{"compound": "K2NiO2", "space_group": "I4/mmm", "system": "P substituting for O, under -1% of biaxial strain in the (001) plane, 1 in 10", "method": "PW91", "net spin moment of the cell [μB]": 9, "largest spin moment on one atom [μB]": 1.267}
{"compound": "SnSiO4", "space_group": "P21/c", "system": "(010) surface, 6.8 Å film", "method": "PBEsol", "theoretical band gap [eV]": 2.02}
{"compound": "monoclinic zirconium oxide(010)", "system": "film thickness 7.9 Å", "method": "PBE", "theoretical smallest direct gap [eV]": 2.052, "measured": "bulk ZrO2 (monoclinic, P21/c): smallest direct gap = 5.3 eV (electron energy loss spectroscopy)"}
{"compound": "Ti₃VSi₈", "space_group": "C222, orthorhombic", "system": "titanium-site tantalum (site 2 of 2), 1 out of 6", "method": "optB88-vdW", "remark": "doubtful: it includes the strain energy of another functional's geometry", "substitution energy [eV]": 0.32}
{"compound": "InGaSSe", "space_group": "P-6m2, hexagonal", "system": "neutral gallium interstitial, 32-atom host supercell, chemical potentials taken from the elemental phases", "method": "LDA", "remark": "doubtful: it includes the strain energy of another functional's geometry", "defect formation energy [eV]": 1.01}
{"compound": "SnGe₂Si₃N₈", "space_group": "Pm, monoclinic", "system": "nitrogen-site carbon (site 2 of 8), 12.5% C-doped", "method": "PBEsol", "remark": "doubtful", "net spin moment of the cell [μB]": 0.084, "largest spin moment on one atom [μB]": 0.026}
{"compound": "chalcopyrite BeSnAs₂", "system": "tin-site indium, 25% In-doped", "method": "r2SCAN", "theoretical widest gap near the Fermi level [eV]": 0.907, "theoretical gap between filled and empty levels [eV]": 0.000}
{"compound": "ScAlGa", "space_group": "Imma, orthorhombic", "method": "PET-OMAD-S (machine-learned potential)", "volume [Å³/atom]": 17.2}
{"compound": "r-TiAl₂(001)", "system": "film thickness 18.2 Å", "method": "r2SCAN+rVV10", "remark": "doubtful: it includes the strain energy of another functional's geometry", "surface energy [J/m2]": 1.91}
{"compound": "Si2CGe", "space_group": "P3m1", "system": "Ga substituting for Si (next to 1 Ge and 3 Si), 12.5% Ga", "method": "PBE", "lattice constant a [Å]": 3.503, "lattice constant c [Å]": 6.051, "mean distance from the doped site to its 4 nearest neighbours [Å]": 2.342, "change in volume per atom [%]": -0.115}
{"compound": "PbO", "space_group": "Pmn21", "system": "sheet, 1 layer", "method": "rev-vdW-DF2", "ionization energy [eV]": 4.89}
{"compound": "InGa₃O₆", "space_group": "Cm, monoclinic", "system": "gallium-site silicon (site 1 of 3), 11.1% Si-doped", "method": "LDA", "theoretical widest gap near the Fermi level [eV]": 1.504, "theoretical gap between filled and empty levels [eV]": 0.000, "measured": "In0.5Ga1.5O3 (alloy, monoclinic beta-Ga2O3 type (dominant), C2/m): band gap = 4.55 eV (film)"}
{"compound": "TiW", "space_group": "Pm-3m, cubic", "system": "neutral tungsten on the titanium site, Ti-rich environment, 32 atoms per supercell", "method": "r2SCAN", "defect formation energy [eV]": -1.00}
{"compound": "Ti₂SiGe(100)", "space_group": "Pmn2₁, orthorhombic", "system": "film thickness 5.5 Å", "method": "MACE-MPA-0 (machine-learned potential)", "surface energy [J/m2]": 1.71}
{"compound": "BaPbH6", "space_group": "R-3m", "system": "(11-20) surface, 3.6 Å film", "method": "WC", "electron affinity [eV]": 3.45}
{"compound": "beta-elemental tin", "method": "LDA", "density of states within about 0.4 eV of the Fermi level [states/eV per atom]": 0.433}
{"compound": "TaInSe₂(11-20)", "space_group": "P-6m2, hexagonal", "system": "film thickness 6.8 Å", "method": "PBEsol", "work function [eV]": 4.40}
{"compound": "Sb₂Se₂Te", "space_group": "R-3m, rhombohedral", "system": "isolated sheet, 1L", "method": "HSE06", "theoretical band gap [eV]": 1.21}
{"compound": "rock-salt zirconium mononitride(001)", "space_group": "Fm-3m, cubic", "system": "film thickness 4.6 Å", "method": "revPBE", "work function [eV]": 2.41, "measured": "ZrN (Fm-3m): work function = 3.9 eV"}
{"compound": "Hf2TiSe6", "space_group": "P-3m1", "system": "Nb substituting for Ti, 1 in 4", "method": "PBE", "density of states within about 0.4 eV of the Fermi level [states/eV per atom]": 0.221}
{"compound": "IrPtSi₂", "space_group": "Pmn2₁, orthorhombic", "method": "PBE", "density of states within about 0.4 eV of the Fermi level [states/eV per atom]": 0.159}
{"compound": "HfZrO4", "space_group": "P21", "system": "(001) surface, 10.5 Å film", "method": "PBE", "electron affinity [eV]": 1.57}
{"compound": "SnBi₂SeS₂", "space_group": "Immm, orthorhombic", "method": "SCAN", "density of states within about 0.4 eV of the Fermi level [states/eV per atom]": 0.446}
{"compound": "Si₃C₂Sn(11-20)", "space_group": "P3m1, trigonal", "system": "film thickness 5.3 Å", "method": "PBE", "density of states within about 0.2 eV of the Fermi level [states/eV per atom]": 0.402}
{"compound": "InGa₃P₄(010)", "space_group": "Cm, monoclinic", "system": "film thickness 7.8 Å", "method": "PBEsol", "surface energy [J/m2]": 0.78}
{"compound": "WMoN₂", "space_group": "P3m1, trigonal", "method": "PBEsol", "energy of formation [eV/atom]": -0.53}
{"compound": "γ-CuI", "space_group": "F-43m", "system": "(110) surface, 14.8 Å film", "method": "r2SCAN", "surface energy [J/m2]": 0.14}
{"compound": "RbMgH₃ (rubidium magnesium hydride)", "space_group": "Pm-3m, cubic", "system": "neutral vacancy on the hydrogen sublattice, 40-atom host supercell, chemical potentials taken from the elemental phases", "method": "r2SCAN", "remark": "doubtful: it includes the strain energy of another functional's geometry", "defect formation energy [eV]": 1.45}
{"compound": "CsKTl₂O₂", "space_group": "P-1, triclinic", "method": "r2SCAN", "lattice constant a [Å]": 7.196, "lattice constant b [Å]": 7.408, "lattice constant c [Å]": 7.420}
{"compound": "Mg₃Zn₂O₅", "space_group": "R-3m, rhombohedral", "system": "neutral vacancy on the magnesium sublattice (site 1 of 2), 40-atom supercell", "method": "r2SCAN+D4", "largest spin moment on one atom [μB]": 0.245}
{"compound": "gamma-caesium lead iodide(010)", "space_group": "Pnma, orthorhombic", "system": "film thickness 4.9 Å", "method": "HSEsol", "electron affinity [eV]": 2.86}
{"compound": "RbKCl₂(110)", "space_group": "P4/mmm, tetragonal", "system": "film thickness 12.5 Å", "method": "HSEsol", "theoretical smallest direct gap [eV]": 6.143}